Computed values

calcium cobalt arsenide (CaCo2As2) (space group I4/mmm), (101) face, 11.0 Å thick by vdW-DF-cx → net magnetic moment 0.0 μB per atom
calcium ruthenium rhodium carbide (CaRuRhC2) (space group I-4m2) by PBEsol (remark: without LO-TO splitting) → highest zone-center phonon frequency 570 cm⁻¹
Ti3AlC2 MAX phase, Pt-on-Al substitution (PtAl), 1 of 8 replaced by r2SCAN → substitution energy -0.3 eV
yttrium nickel telluride (Y2Ni2Te) (space group P-6m2) by r2SCAN → lattice constant a 4.024 Å, lattice constant c 7.924 Å
eta-Ti3N2 by mBEEF → density of states within about 0.4 eV of the Fermi level 0.445 states/eV per atom
scandium zirconium titanium silicide (ScZr4TiSi4) (space group P4/m), Ga-on-Si substitution (GaSi), 1 of 16 replaced by HSE06 → density of states within about 0.4 eV of the Fermi level 0.623 states/eV per atom
indium aluminum antimonide (In5Al2Sb7) (space group P1), neutral In vacancy (VIn) (site 3 of 5), supercell of 42 atoms by HISS (remark: doubtful: a hybrid seldom loses a moment, so this one has probably kept a false state from its start) → calculated gap between filled and empty levels 0.000 eV, net spin moment of the cell 0.000 μB, largest spin moment on one atom 0.310 μB
YZn3 intermetallic, thin (001)-oriented layer, ~10 Å thick, outermost Zn replaced by Li by HSE06 → calculated band gap 0.0 eV
Pt4Au5 intermetallic (space group I4/mmm) by SevenNet-l3i5 (machine-learned potential) → bulk modulus 178 GPa
BaSr3S4 (space group Cmmm), Te substituting for S (next to 1 Ba and 5 Sr), 1 in 16 by AM05 → calculated widest gap near the Fermi level 2.336 eV, calculated gap between filled and empty levels 2.336 eV
W2V2S7Se (space group Cm), neutral W vacancy (Vac_W) (next to 5 S and 1 Se), supercell of 24 atoms by r2SCAN → density of states within about 0.4 eV of the Fermi level 0.292 states/eV per atom, spin polarisation near the Fermi level -31.10 %, net spin moment of the cell 3.888 μB, largest spin moment on one atom 0.961 μB
Mg3RhZn8 intermetallic (space group R3m), Sn-on-Zn substitution (SnZn) (site 3 of 4), dopant: Sn, 3.12% by r2SCAN → lattice constant a 5.064 Å, lattice constant c 24.74 Å, mean distance from the doped site to its 12 nearest neighbours 2.819 Å, change in volume per atom 1.801 %
MgHg2Se2S (space group P1) by PBEsol → formation energy -0.6 eV per atom
2H-NbS2 (space group P63/mmc), Ir substituting for Nb, 1 in 8 by r2SCAN+D3(BJ) → lattice constant a 3.304 Å, lattice constant c 12.01 Å, mean distance from the doped site to its 6 nearest neighbours 2.424 Å, change in volume per atom -1.266 %
U2PN2 (space group P-3m1), (11-20) face, 7.5 Å thick by PET-OMat-S (machine-learned potential) → surface energy 1.5 J/m²
pinchite (Hg5O4Cl2), N-on-O substitution (NO), 1 of 16 replaced by r2SCAN+D3(BJ)-ATM → calculated widest gap near the Fermi level 0.628 eV, calculated gap between filled and empty levels 0.628 eV
indium gallium selenide (InGaSe2) (space group Pmm2), Pb-on-Ga substitution (PbGa) (site 2 of 2), 1 of 8 replaced by TM (remark: doubtful) → net spin moment of the cell 0.334 μB, largest spin moment on one atom 0.059 μB
β-PtO2 (space group Pnnm), (100) surface, 13.4 Å film by r2SCAN+D3(BJ) → calculated band gap 0.0 eV [experiment: PtO2 (P-3m1): band gap = 1.3 eV (film, optical)]
CaPd2Ga3 (space group P6/mmm), Ta substituting for Ca, 1 in 6 by r2SCAN+SOC (remark: doubtful: it includes the strain energy of another functional's geometry) → substitution energy 2.9 eV
Ca3AuSn3Ge2 (space group P-62m), (10-10) surface, 6.5 Å film by r2SCAN (remark: doubtful) → work function 3.2 eV
CoCu8 intermetallic (space group I4/mmm) by MEAM (force field) → lowest optical phonon at the zone centre (negative if imaginary) 135.1 cm⁻¹
Fr3OI (space group P63/mmc) by PET-MAD-S 1.6 (machine-learned potential) → lowest optical phonon at the zone centre (negative if imaginary) 16.61 cm⁻¹
Ca6ZnGa intermetallic (space group I4/mmm), (100) face, 5.2 Å thick by PBEsol → surface energy 0.6 J/m²
Ba2Mg3In4Al intermetallic (space group C222), Zn-on-Mg substitution (ZnMg) (4-fold site), 1 of 9 replaced by r2SCAN → substitution energy 0.2 eV
Mg5Ag4Cu intermetallic (space group P4/mmm), (110) face, 9.1 Å thick by r2SCAN → density of states within about 0.2 eV of the Fermi level 0.374 states/eV per atom
magnesium cadmium telluride (Mg3CdTe4) (space group P-4m2), Sb-on-Te substitution (SbTe) (next to 2 Cd and 2 Mg), 1 of 16 replaced by r2SCAN → lattice constant a 4.556 Å, lattice constant c 13.16 Å, mean distance from the doped site to its 4 nearest neighbours 2.807 Å, change in volume per atom -0.015 %
tetragonal CsO2, (001) face, 10.7 Å thick by r2SCAN → density of states within about 0.2 eV of the Fermi level 2.457 states/eV per atom
YPt2Al (space group P63/mmc), (10-10) surface, 3.7 Å film by r2SCAN → surface energy 1.9 J/m²
Fe5Co3 (space group I4/mmm), (100) surface, 5.9 Å film by HISS (remark: doubtful: the cells may be in different spin or electronic states, so their differences needn't come from the stated change) → density of states within about 0.2 eV of the Fermi level 0.186 states/eV per atom, spin polarisation near the Fermi level -3.67 %
SrCu2SiS4 (space group I-42m), Bi-on-Si substitution (BiSi), 1 of 4 replaced by MS1 → calculated widest gap near the Fermi level 1.426 eV, calculated gap between filled and empty levels 0.000 eV [experiment: undoped SrCu2SiS4 (trigonal): band gap = 3.04 eV]
Al3InO4 (space group Amm2) by B3PW91 → calculated band gap 3.5 eV
MgLaAgIn intermetallic (space group F-43m), (110) face, 5.1 Å thick by PET-MAD-S 1.6 (machine-learned potential) → surface energy 0.8 J/m²